Calculated properties

Compound	Symmetry	System	lab value	Functional	Result
orthorhombic LiYCo₂Al₂	Imm2	double counting: fixed, bands: r2scan, kelvin: 600	-	r2SCAN+DMFT at 600 K with a fixed double counting, paramagnetic	charge gap of the paramagnetic DMFT solution 0.0 eV; maximum single-axis long-lived local moment of the paramagnetic phase from DMFT 0.30 μ_B; maximum DMFT instantaneous local moment √⟨m_z²⟩ 1.40 μ_B
LaFeGa6	P4/mmm	double counting: fixed, bands: r2scan, kelvin: 600	-	r2SCAN+DMFT at 600 K with a fixed double counting, paramagnetic	charge gap of the paramagnetic DMFT solution 0.0 eV; maximum single-axis long-lived local moment of the paramagnetic phase from DMFT 1.59 μ_B
rhombohedral MnTcO₃	R3c	double counting: following, bands: pbesol, kelvin: 600	-	PBEsol+DMFT at 600 K, paramagnetic	charge gap of the paramagnetic DMFT solution 1.3 eV; maximum single-axis long-lived local moment of the paramagnetic phase from DMFT 4.81 μ_B; maximum DMFT instantaneous local moment √⟨m_z²⟩ 4.83 μ_B
tetragonal NbMoMn₄AlSn	P4/mmm	double counting: fixed, bands: r2scan, kelvin: 600	-	r2SCAN+DMFT at 600 K with a fixed double counting, paramagnetic	charge gap of the paramagnetic DMFT solution 0.0 eV; maximum single-axis long-lived local moment of the paramagnetic phase from DMFT 0.83 μ_B; maximum DMFT instantaneous local moment √⟨m_z²⟩ 2.14 μ_B
BaMoO3	P63/mmc	double counting: following, bands: pbesol, kelvin: 600	-	PBEsol+DMFT at 600 K, paramagnetic	charge gap of the paramagnetic DMFT solution 0.0 eV; m*/m_band (DMFT) 1.98; coefficient of the T-linear electronic heat capacity per formula unit in DMFT 16.1 mJ/(mol K²); maximum single-axis long-lived local moment of the paramagnetic phase from DMFT 0.87 μ_B; maximum DMFT instantaneous local moment √⟨m_z²⟩ 1.82 μ_B
orthorhombic VCrGaN	Pmma	double counting: following, bands: pbesol, kelvin: 600	-	PBEsol+DMFT at 600 K, paramagnetic	charge gap of the paramagnetic DMFT solution 0.0 eV; m*/m_band (DMFT) 2.93; coefficient of the T-linear electronic heat capacity per formula unit in DMFT 30.0 mJ/(mol K²); long-lived local magnetic moment (DMFT) 1.79 μ_B; DMFT instantaneous local magnetic moment 2.63 μ_B
Mo3Mn	Pm-3n	double counting: fixed, bands: r2scan, kelvin: 600	-	r2SCAN+DMFT at 600 K with a fixed double counting, paramagnetic	charge gap of the paramagnetic DMFT solution 0.0 eV; maximum single-axis long-lived local moment of the paramagnetic phase from DMFT 1.03 μ_B; maximum DMFT instantaneous local moment √⟨m_z²⟩ 2.32 μ_B
Fe2P-type dimanganese phosphide	-	double counting: fixed, kelvin: 600	Mn2P (P-62m): band gap 0 eV (a metal, no gap)	r2SCAN+DMFT at 600 K with a fixed double counting, paramagnetic	charge gap of the paramagnetic DMFT solution 0.0 eV; maximum DMFT instantaneous local moment √⟨m_z²⟩ 3.09 μ_B